Formula; Symmetry; System; Functional; Remark; Average volume per atom [Å3/atom]; observed
CsY2CAs; P4mm; -1% biaxial strain in the (001) plane; PET-MAD-S 1.6 (machine-learned potential); -; 34.3; -
Cd2SSe; P4/mmm; ε_biax = +2% in the (001) plane; DFT (PBEsol); -; 21.6; -
Hf3N2; R3m; -; DFT (PBE); -; 14.0; -
Na4Mg2SeS3; P1; -; DFT (PBEsol); -; 25.3; -
Sr2SnFeO6; Fm-3m; -; DFT (r2SCAN); doubtful; 12.4; -
kesterite Cu2ZnGeTe4; -; ε_biax = -0.8% in the (001) plane; DFT (r2SCAN); -; 27.0; -
SrGeO3; R32; at 20 GPa; DFT (PBE); -; 11.6; SrGeO3 (C2/c) at ambient pressure: volume 15.91 Å³/atom (293 K, diffraction)
fluorite-type CoSi2; -; -; DFT (r2SCAN); -; 12.6; volume 12.87 Å³/atom (diffraction)
Zn2BiBr; R3m; -; r²SCAN+D4+SOC; -; 30.3; -
GeSi3; Pmn21; +0.75% biaxial strain in the (001) plane; DFT (PBEsol); -; 20.8; -
PtSn4; Ccce; ε_biax = -1.2% in the (001) plane; PET-MAD-S 1.6 (machine-learned potential); -; 23.7; unstrained PtSn4 (Ccce): volume 23.39 Å³/atom (diffraction)
Hf2Ir3Pt3B2; P4mm; -; DFT (r2SCAN); -; 14.8; -
MgZnO2; R3m; ε_biax = +1% in the (0001) plane; DFT (PBE); -; 12.4; -
HfTi2NiSi4; Pm; at 10 GPa; PET-OMat-S (machine-learned potential); -; 14.1; -
WSe3; P21/c; -; DFT (PBEsol); -; 28.6; -
Cd2HgZnS4; P3m1; -; DFT (PBEsol); -; 23.5; -
Li2O; Fm-3m; ε_biax = +2% in the (111) plane; DFT (PBE); -; 8.8; unstrained Li2O (Fm-3m): volume 8.19 Å³/atom (diffraction)
In6P5As; C222; ε_biax = -2.4% in the (001) plane; DFT (PBEsol); -; 25.3; -
Cd5S4Se; R3m; ε_biax = -0.8% in the (10-10) plane; DFT (PBEsol); -; 25.3; -
zinc-blende SiGe; F-43m; -; DFT (PBE); -; 22.1; -
PtPb2; P31m; -; DFT (r2SCAN); -; 26.1; -
Zr3SiO8; C2/m; -; PET-OMat-S (machine-learned potential); -; 11.7; -
Mo3ReS8; P-6m2; at 1.5 GPa; PBE+D3(BJ); -; 16.7; -
wurtzite HgTe; P63mc; -; Stillinger-Weber (force field); -; 33.7; HgTe (F-43m): volume 33.70 Å³/atom (diffraction)